Calculated properties

Sr<sub>3</sub>Zr<sub>2</sub>NbO<sub>9</sub> (P-3m1) / DFT (PBE) / formation energy per atom: -3.1 eV/atom
GaAlNAs (Pmm2), Si at the N position (Si<sub>N</sub>), on 1 of 8 sublattice sites / DFT (PBE) / ΔE<sub>sub</sub>: 1.1 eV
TiOHCl (Pmm2) / DFT (PBE) / DOS within ~0.4 eV of E<sub>F</sub>: 0.396 states/eV per atom / spin polarization around the Fermi energy: 21.24 % / maximum local spin moment: 1.104 μB
CsKAg<sub>4</sub>Cl<sub>4</sub>IBr (Pm) / DFT (PBEsol) / Cs–neighbour distance averaged over the 6 closest atoms: 3.483 Å / K–neighbour distance averaged over the 6 closest atoms: 3.298 Å
NiFe, (110)-oriented slab, approx. thickness 10 Å, Ru instead of the outermost Fe / WC / DOS within ~0.2 eV of E<sub>F</sub>: 1.133 states/eV per atom / spin polarization around the Fermi energy: 4.33 % / maximum local spin moment: 2.573 μB
In<sub>2</sub>Te<sub>5</sub> (I4/m) / DFT (PBEsol) / atomic volume: 33 Å³ per atom; vs experimental value: In2Te5 (C2/c): volume 35.19 Å³/atom (diffraction)
ordered GaSe<sub>0.5</sub>S<sub>0.5</sub> (P-6m2), neutral S antisite on the Ga site (S<sub>Ga</sub>) (next to 1 Ga and 3 Se), periodic cell with 32 atoms / rev-vdW-DF2 / total magnetization of the cell: 1 μB / maximum local spin moment: 0.322 μB
Ti<sub>2</sub>W<sub>3</sub>CN<sub>4</sub> (P3m1), neutral W antisite on the Ti site (W<sub>Ti</sub>) (site 1 of 2), relative to the pure elements, supercell of 40 atoms / DFT (PBEsol) / E<sub>f</sub>: 1.7 eV